halite (NaCl) by SCAN -> volume 21.8 Å³ per atom [experiment: volume 22.43 Å³/atom (diffraction)]
BiTe (R-3m), -1% biaxial strain in the (0001) plane by DFT (PBE) -> volume 33.6 Å³ per atom [experiment: unstrained BiTe (P-3m1): volume 33.94 Å³/atom (diffraction)]
Li4TiCO6 (C2), -3% biaxial strain in the (001) plane, other dimensions held by MS2 -> computed smallest direct gap 4.750 eV
Ta2WTiSi4 (Pmm2) by DFT (PBEsol) -> density of states within about 0.2 eV of the Fermi level 0.439 states/eV per atom